PBEsol+DMFT predicts that Sc2TiZnN (P4/mmm) (-4.5% uniaxial strain along [001], other dimensions held) has a computed E$_{gap}$ of 0.00 eV.
HSE12s predicts that ZnCu$_{2}$Au$_{6}$ (Fmmm) (remark: doubtful: it relaxed to a cell whose proportions differ from the given one's by over 8%) has a computed E$_{gap}$ of 0.00 eV.
Experimentally, UAsS (P4/nmm) has a band gap of 0 eV (a metal, no gap). HISS predicts that UAsS (I4/mmm) has a computed E$_{gap}$ of 0.00 eV.
HSE06 hybrid DFT predicts that W2Ru5 (R-3m) (+2.4% biaxial strain in the (0001) plane) has a computed E$_{gap}$ of 0.00 eV.
rVV10 predicts that PbIn$_{2}$Cl$_{2}$Br$_{2}$ (C2/m) (biaxially strained by -2.4% in the (001) plane) has a computed E$_{gap}$ of 1.79 eV.
HSE06@PBE predicts that GaIn$_{5}$P$_{6}$ (P3m1) (biaxially strained by +1% in the (0001) plane) has a computed E$_{gap}$ of 1.07 eV.
DFT (PBEsol) predicts that Cu$_{4}$Pd (Immm) has a computed E$_{gap}$ of 0.00 eV.
HSE06+D3(BJ) predicts that C$_{18}$H$_{14}$O$_{2}$Se$_{2}$ (P$\bar{1}$) (at a pressure of 4 GPa) has a computed E$_{gap}$ of 0.84 eV.
HSE06 hybrid DFT predicts that Hg$_{5}$Mg$_{3}$S$_{8}$ (R3m) has a computed E$_{gap}$ of 1.26 eV.
HISS predicts that GeTi$_{2}$C$_{2}$Sn (I$\bar{4}$m2) (remark: doubtful) has a computed E$_{gap}$ of 0.41 eV.
HSE06 hybrid DFT predicts that FeNb$_{3}$Zr (R3m) has a computed E$_{gap}$ of 0.00 eV.
HSE06 hybrid DFT predicts that Ga3NAs2 (I-4m2) has a computed E$_{gap}$ of 0.31 eV.